Calculated properties

Q: What does GGA-PBE give for a slab model of the (0001) surface of trilithium bismuthide (roughly 8 angstroms thick)?
A: The unit-cell edge length a is 4.800 Å, the average distance from each atom to its closest neighbor is 2.728 Å and the vertical distance between the top and bottom atoms is 6.648 Å.

Task: estimate the GGA-PBEsol result for tetragonal NbFeZn$_{2}$ (space group P4/mmm, No. 123).
Answer: unit-cell edge length a 2.718 Å, cell parameter along the c axis 7.502 Å, D$_{calc}$ 8.372 g/cm³, average distance from each atom to its closest neighbor 2.607 Å and separation of the closest pair of atoms 2.570 Å

Q: What does GGA-PBEsol give for substitutional Ge on the As site in orthorhombic CaMgAsI (space group Pmm2, No. 25) (substitution level 1/8)?
A: The unit-cell edge length a is 4.528 Å, the b is 4.607 Å, the cell parameter along the c axis is 6.864 Å, the average bond length at the dopant site (4 nearest neighbors) is 2.713 Å and the change in average atomic volume is 0.045 %.

Q: What does GGA-PBE give for Al substituting for Fe (next to 2 Co, 4 Ni and 6 Pt) in Fe3CoPt5Ni3 (space group P2/m) (8.33% Al)?
A: The unit-cell edge length a is 5.312 Å, the b is 3.800 Å, the cell parameter along the c axis is 8.269 Å, the average bond length at the dopant site (12 nearest neighbors) is 2.673 Å and the change in average atomic volume is 0.024 %.

Q: What does PBE+D3(BJ) give for Cl substituting for S (site 1 of 3) in W2S3Se (space group R3m) (1 in 12)?
A: The unit-cell edge length a is 3.185 Å, the cell parameter along the c axis is 36.93 Å, the average bond length at the dopant site (3 nearest neighbors) is 2.541 Å and the change in average atomic volume is 0.269 %.

Q: What does GGA-PBE give for substitutional B on the C site (site 2 of 2) in hexagonal hafnium(IV) carbide (space group P6$_{3}$mc, No. 186) (substitution level 1/16)?
A: The unit-cell edge length a is 3.824 Å, the cell parameter along the c axis is 9.498 Å, the average bond length at the dopant site (4 nearest neighbors) is 2.286 Å and the change in average atomic volume is -4.409 %.

Q: What does GGA-PBE give for orthorhombic Sr$_{2}$HfO$_{4}$ (space group Pbam, No. 55)?
A: The unit-cell edge length a is 6.090 Å, the b is 10.36 Å, the cell parameter along the c axis is 3.379 Å, the D$_{calc}$ is 6.509 g/cm³, the average distance from each atom to its closest neighbor is 2.228 Å and the separation of the closest pair of atoms is 2.078 Å.

Q: What does DFT-LDA give for Cd substituting for Al (next to 2 Ir and 6 Rh) in IrRh2Al3 (space group C2/m) (1 in 12)?
A: The unit-cell edge length a is 4.217 Å, the b is 12.64 Å, the cell parameter along the c axis is 2.980 Å, the average bond length at the dopant site (8 nearest neighbors) is 2.660 Å and the change in average atomic volume is 1.880 %.

Experimentally, Bi2Al4O9 (Pbam) has a = 7.722, b = 8.112, c = 5.703 Å (diffraction, on the paper's own axes).
Q: What does r²SCAN give for Bi2Al4O9 (space group Pbam)?
A: The unit-cell edge length a is 7.726 Å, the b is 8.128 Å and the cell parameter along the c axis is 5.696 Å.

Q: What does r²SCAN give for substitutional In on the Hg site (next to 3 S and 1 Te) in trigonal Hg$_{3}$S$_{2}$Te (space group P3m1, No. 156) (substitution level 1/12)?
A: The unit-cell edge length a is 4.362 Å, the cell parameter along the c axis is 10.68 Å, the average bond length at the dopant site (4 nearest neighbors) is 2.620 Å and the change in average atomic volume is 0.937 %.

Task: estimate the GGA-PBEsol result for tetragonal Sr$_{2}$NbTiO$_{6}$ (space group P4/mmm, No. 123).
Answer: unit-cell edge length a 5.593 Å and cell parameter along the c axis 3.971 Å

In the lab, CaBi2 (Cmcm) shows a = 4.697, b = 17.069, c = 4.613 Å (diffraction, on the paper's own axes).
Q: What does GGA-PBEsol give for CaBi2 (space group Cmcm)?
A: The unit-cell edge length a is 4.719 Å, the b is 16.84 Å, the cell parameter along the c axis is 4.507 Å, the D$_{calc}$ is 8.493 g/cm³, the average distance from each atom to its closest neighbor is 3.252 Å and the separation of the closest pair of atoms is 3.177 Å.

Q: What does GGA-PBE give for trigonal InGa$_{2}$Bi$_{3}$ (space group P3m1, No. 156)?
A: The unit-cell edge length a is 4.649 Å and the cell parameter along the c axis is 11.47 Å.

Q: What does GGA-PBE give for substitutional Si on the N site (site 1 of 6) in trigonal GaAlN$_{2}$ (space group P3m1, No. 156) (dopant: Si, 5.56%)?
A: The unit-cell edge length a is 3.206 Å, the cell parameter along the c axis is 15.76 Å, the average bond length at the dopant site (4 nearest neighbors) is 2.273 Å and the change in average atomic volume is 4.460 %.

Q: What does PBE+D3(BJ) give for substitutional Bi on the Pt site (site 2 of 3) in trigonal Pt$_{3}$Se$_{4}$Te$_{2}$ (space group P3m1, No. 156) (substitution level 1/12)?
A: The unit-cell edge length a is 3.894 Å, the cell parameter along the c axis is 14.87 Å, the average bond length at the dopant site (6 nearest neighbors) is 2.893 Å and the change in average atomic volume is 2.760 %.

Q: What does GGA-PBE give for trigonal Ga$_{2}$Al$_{2}$N$_{3}$As (space group P3m1, No. 156)?
A: The unit-cell edge length a is 3.351 Å and the cell parameter along the c axis is 11.35 Å.